DFT results

According to PET-OMAD-S (machine-learned potential), Zr₄PtGa intermetallic (No. 97) has a volume per atom of 20 A^3/atom.
At the PET-MAD-S 1.6 (machine-learned potential) level, C₇Si₅ (No. 6) shows a volume per atom of 9 A^3/atom.
According to PBEsol, Ag5PdAl (P1) (at 4 GPa) has a volume per atom of 16 A^3/atom.
At the PBEsol level, Ni₄Pd₃In₃ intermetallic (No. 10) shows a volume per atom of 16 A^3/atom.
At the r2SCAN+D3(BJ) level, C₅H₄N₂Se₂ (No. 11) (biaxial ε∥ = +2%, (010) plane) shows a volume per atom of 12 A^3/atom.
At the r2SCAN+rVV10 level, SnPtS₄ (tin platinum sulfide) (No. 156) (biaxial ε∥ = -3%, (0001) plane) shows a volume per atom of 21 A^3/atom.
According to PBEsol, InGa₄N₅ (indium gallium nitride) (No. 8) (external pressure of 6 GPa) has a volume per atom of 12 A^3/atom.
According to SCAN+rVV10, Hf₂SnSSe₅ (No. 8) has a volume per atom of 25 A^3/atom.
According to GFN1-xTB (tight binding), GaAl₄PAs₄ (No. 44) has a volume per atom of 22 A^3/atom.
According to SevenNet-l3i5 (machine-learned potential), SrFe₂O₄ (strontium iron oxide) (No. 74) has a volume per atom of 13 A^3/atom. In experiments on SrFe2O4 (P21/c), the volume is 14.32 Å³/atom (diffraction).
According to r2SCAN, CoAgAu5 (R3m) (spins alternating (0001) planes) has a volume per atom of 17 A^3/atom.
According to r2SCAN, TiV3Mo8 (P-4m2) has a volume per atom of 16 A^3/atom.
At the PET-OMat-S (machine-learned potential) level, Pt₅NiPdSi₂ (platinum nickel palladium silicide) (No. 119) shows a volume per atom of 16 A^3/atom.
At the AM05 level, ZnTiF6 (Fm-3m) (at 16 GPa) shows a volume per atom of 13 A^3/atom.
According to PBEsol, Ge₃SiC₂ (No. 44) has a volume per atom of 15 A^3/atom.
According to r2SCAN, SrCu6F8 (R-3) has a volume per atom of 12 A^3/atom.